Computed values

CHGNet 0.3.0 (machine-learned potential) predicts that Cu$_{2}$O in Pn$\bar{3}$m (ε$_{biax}$ = +0.8% in the (001) plane) has a lowest optical phonon at the zone centre (negative if imaginary) of 57.05 cm⁻¹. DFT-PBEsol predicts that a sheet of Hf$_{2}$Ti$_{2}$S$_{4}$TeSe$_{3}$ (uniaxial strain ε$_{xx}$ = -0.75%, x ∥ shortest lattice vector) has an energy relative to the unstrained cell of 0.529 meV/atom and a uniaxial stress, positive in tension of -0.550 N/m. DFT-PBEsol gives wurtzite CdS in P63mc a volume of 24.9 Å³/atom. Experimentally, it has a volume of 25.12 Å³/atom (diffraction). PET-OMAD-S (machine-learned potential) gives Sn$_{2}$CGe in P$\bar{4}$m2 a shear modulus (Hill average) of 30.62 GPa, a Young's modulus (Hill average) of 81.39 GPa, an elastic constant C11 of 118.2 GPa, an elastic constant C12 of 50.80 GPa, an elastic constant C13 of 66.82 GPa and an elastic constant C33 of 109.1 GPa.